## ScRhGaAl4 (space group P4/mmm)
GGA-PBEsol results
remark: without LO-TO splitting
highest phonon wavenumber at q = 0 (without LO–TO splitting): 365 cm⁻¹

## Br$_6$Li$_2$PRb (space group R$\bar{3}$)
optB88-vdW results
remark: without LO-TO splitting
highest phonon wavenumber at q = 0 (without LO–TO splitting): 362 cm⁻¹

## Ga$_2$Pd (space group Fm$\bar{3}$m)
GGA-PBEsol results
remark: without LO-TO splitting
highest phonon wavenumber at q = 0 (without LO–TO splitting): 181 cm⁻¹

## Cd4HgS4Te (space group Imm2), +2% biaxial strain in the (001) plane
PET-OMat-S (machine-learned potential) results
remark: without LO-TO splitting
highest phonon wavenumber at q = 0 (without LO–TO splitting): 249 cm⁻¹

## AlCuNi$_2$ (space group P4/mmm)
EAM (force field) results
remark: doubtful: it relaxed to a cell whose proportions differ from the given one's by over 8%; without LO-TO splitting
highest phonon wavenumber at q = 0 (without LO–TO splitting): 319 cm⁻¹

## ordered CuIn$_{0.5}$Ga$_{0.5}$S$_2$ (space group I$\bar{4}$), under +5.4% shear between [001] and [110]
PET-OMat-S (machine-learned potential) results
remark: without LO-TO splitting
highest phonon wavenumber at q = 0 (without LO–TO splitting): 327 cm⁻¹

## As$_2$BeIn$_2$P$_2$Sn (space group C2)
PET-OMat-S (machine-learned potential) results
remark: without LO-TO splitting
highest phonon wavenumber at q = 0 (without LO–TO splitting): 517 cm⁻¹

## Cl$_6$CsV (space group R$\bar{3}$)
LDA results
remark: without LO-TO splitting
highest phonon wavenumber at q = 0 (without LO–TO splitting): 354 cm⁻¹

## CrHf$_4$ (space group I4/m), at p = 6 GPa
GGA-PBEsol results
remark: without LO-TO splitting
highest phonon wavenumber at q = 0 (without LO–TO splitting): 231 cm⁻¹

## Zr3TaNi2 (space group Fmm2)
EAM (force field) results
remark: without LO-TO splitting
highest phonon wavenumber at q = 0 (without LO–TO splitting): 275 cm⁻¹

## ordered SrZr$_{0.5}$Ti$_{0.5}$O$_3$ (space group C2/m), -1.6% equibiaxial strain in (001)
r²SCAN results
remark: without LO-TO splitting
highest phonon wavenumber at q = 0 (without LO–TO splitting): 836 cm⁻¹

## CdF$_6$Pb (space group R$\bar{3}$), lattice parameters set to MgPbF$_6$ values
SevenNet-0 (machine-learned potential) results
remark: without LO-TO splitting
highest phonon wavenumber at q = 0 (without LO–TO splitting): 506 cm⁻¹

## Cl$_4$OW (space group P$\bar{1}$)
PET-OMAD-S+D3(BJ) (machine-learned potential) results
remark: without LO-TO splitting
highest phonon wavenumber at q = 0 (without LO–TO splitting): 1017 cm⁻¹

## PSc$_2$Se (space group R$\bar{3}$m)
HSE06 results
remark: without LO-TO splitting
highest phonon wavenumber at q = 0 (without LO–TO splitting): 353 cm⁻¹

## ordered AlI$_{0.5}$Br$_{0.5}$ (space group C2/m), lattice parameters set to Ga$_2$IBr values
PET-OMat-S+D3(BJ) (machine-learned potential) results
remark: without LO-TO splitting
highest phonon wavenumber at q = 0 (without LO–TO splitting): 513 cm⁻¹

## CdZn2S2Te (space group P3m1)
GGA-PBEsol results
remark: without LO-TO splitting
highest phonon wavenumber at q = 0 (without LO–TO splitting): 319 cm⁻¹

## RbAgPo (space group P4/nmm)
LDA results
remark: without LO-TO splitting
highest phonon wavenumber at q = 0 (without LO–TO splitting): 107 cm⁻¹

## La$_3$MgY$_2$ (space group P4/mmm)
SevenNet-0 (machine-learned potential) results
remark: without LO-TO splitting
highest phonon wavenumber at q = 0 (without LO–TO splitting): 167 cm⁻¹

## Ag4BC (space group P4/mmm)
r²SCAN results
remark: without LO-TO splitting
highest phonon wavenumber at q = 0 (without LO–TO splitting): 306 cm⁻¹

## AgAlB$_4$ (space group P6/mmm)
GGA-PBEsol results
remark: without LO-TO splitting
highest phonon wavenumber at q = 0 (without LO–TO splitting): 818 cm⁻¹

## AgNaS$_2$Zn (space group P3m1)
BEEF-vdW results
remark: without LO-TO splitting
highest phonon wavenumber at q = 0 (without LO–TO splitting): 251 cm⁻¹

## BaO (space group P6$_3$mc)
r²SCAN results
remark: without LO-TO splitting
highest phonon wavenumber at q = 0 (without LO–TO splitting): 374 cm⁻¹
expt.: BaO (Fm-3m): highest zone-centre phonon = 146 cm⁻¹ (infrared TO mode)

## Cu3Au-type Pd$_3$Sn, +1.5% equibiaxial strain in (111)
GGA-PBEsol results
remark: without LO-TO splitting
highest phonon wavenumber at q = 0 (without LO–TO splitting): 202 cm⁻¹

## IrNaS$_2$ (space group P$\bar{3}$m1)
GGA-PBEsol results
remark: without LO-TO splitting
highest phonon wavenumber at q = 0 (without LO–TO splitting): 344 cm⁻¹

## AsK$_2$Li (space group R3m)
GGA-PBEsol results
remark: without LO-TO splitting
highest phonon wavenumber at q = 0 (without LO–TO splitting): 277 cm⁻¹

## PbSSe$_3$Zn$_3$ (space group Cm)
HSE06 results
remark: without LO-TO splitting
highest phonon wavenumber at q = 0 (without LO–TO splitting): 323 cm⁻¹

## AlCuNiTi (space group F$\bar{4}$3m), +1% equibiaxial strain in (001)
r²SCAN results
remark: without LO-TO splitting
highest phonon wavenumber at q = 0 (without LO–TO splitting): 324 cm⁻¹

## cyclohexasulfur (S)
vdW-DF3-opt1 results
remark: without LO-TO splitting
highest phonon wavenumber at q = 0 (without LO–TO splitting): 436 cm⁻¹
expt.: highest zone-centre phonon = 471 cm⁻¹ (183 K, Raman)

## AsSYZn (space group R$\bar{3}$m)
PET-OMAD-S+D3(BJ) (machine-learned potential) results
remark: without LO-TO splitting
highest phonon wavenumber at q = 0 (without LO–TO splitting): 326 cm⁻¹

## ordered Mg$_{0.875}$Zn$_{0.125}$ (space group Fm$\bar{3}$m)
PET-MAD-S 1.6 (machine-learned potential) results
remark: without LO-TO splitting
highest phonon wavenumber at q = 0 (without LO–TO splitting): 287 cm⁻¹

## In4PAs3 (space group Pm)
GGA-PBEsol results
remark: without LO-TO splitting
highest phonon wavenumber at q = 0 (without LO–TO splitting): 302 cm⁻¹

## AsGeSe (space group Pnna)
rVV10 results
remark: without LO-TO splitting
highest phonon wavenumber at q = 0 (without LO–TO splitting): 295 cm⁻¹